DFT results

HSE12s+SOC gives B19 TiPt (Pmma) (+4.5% uniaxial strain along [001]) a volume of 16 Å³ per atom. Experimentally, unstrained TiPt (Pm-3m) has a volume of 16.26 Å³/atom (diffraction).
PET-OMAD-S+D3(BJ) (machine-learned potential) gives Mg3Sb2O8 (R-3m) a lowest optical phonon at the zone centre (negative if imaginary) of 162.5 cm⁻¹.
LDA gives Te (P3$_1$21) (+1.5% shear strain between [0001] and [1-100]) (remark: doubtful: it relaxed to a cell whose proportions differ from the given one's by over 8%) a lowest optical phonon at the zone centre (negative if imaginary) of 80.76 cm⁻¹.
PBEsol+D3(BJ) gives SrAgAsO$_4$ (Cmcm) a calculated band gap of 1.4 eV.
PBEsol gives LaCuO$_3$ (R-3c) (-1% biaxial strain in the (10-10) plane) (remark: without LO-TO splitting) a highest zone-center phonon of 604 cm⁻¹.
LDA predicts that ScAuIn5 (P4/mmm) has a formation energy of -0.3 eV per atom.
LDA predicts that BaCaLi$_2$P$_2$ (P-3m1) (remark: doubtful: it includes the strain energy of another functional's geometry) has a formation energy of -1.0 eV per atom.
EAM (force field) predicts that W$_5$Mo$_4$ (I4/mmm) (at 10 GPa) has a volume of 15 Å³ per atom.
PET-OMAD-S+D3(BJ) (machine-learned potential) predicts that Ba$_2$SrCl$_6$ (P-62m) has a formation energy of -2.7 eV per atom.
MACE-MPA-0 (machine-learned potential) predicts that Au$_2$Sb (Fm-3m) has a volume of 24 Å³ per atom.
optB88-vdW gives Ti3Fe (Immm) a density of states within about 0.2 eV of the Fermi level of 1.114 states/eV per atom and a mean Fermi velocity of 2.380 10⁵ m/s.
r2SCAN predicts that Hf$_2$Zr$_2$CN$_3$ (P4mm) has a resistivity from phonons at 300 K (in the basal plane) of 16.99 μΩ cm, a resistivity from phonons at 300 K (along c) of 29.50 μΩ cm, an electron-phonon coupling constant λ of 0.751 and an electrons' mean free path at 300 K of 4.976 nm.
PBEsol gives ScTiRuFe (F-43m) a density of states within about 0.2 eV of the Fermi level of 0.869 states/eV per atom, a mean Fermi velocity of 3.706 10⁵ m/s, a spin polarisation near the Fermi level of -18.55 %, a shear modulus (Hill average) of 74.56 GPa, a Young's modulus (Hill average) of 196.0 GPa and an elastic constant C11 of 318.0 GPa.
r2SCAN gives KHCl$_2$ (R-3m) (on the lattice of TlHCl2) a calculated band gap of 6.0 eV.
SOGGA predicts that La2ZnCd (Pmm2) has a calculated band gap of 0.0 eV.
r2SCAN gives MgHf$_3$C (Pm-3m) a formation energy of -0.4 eV per atom.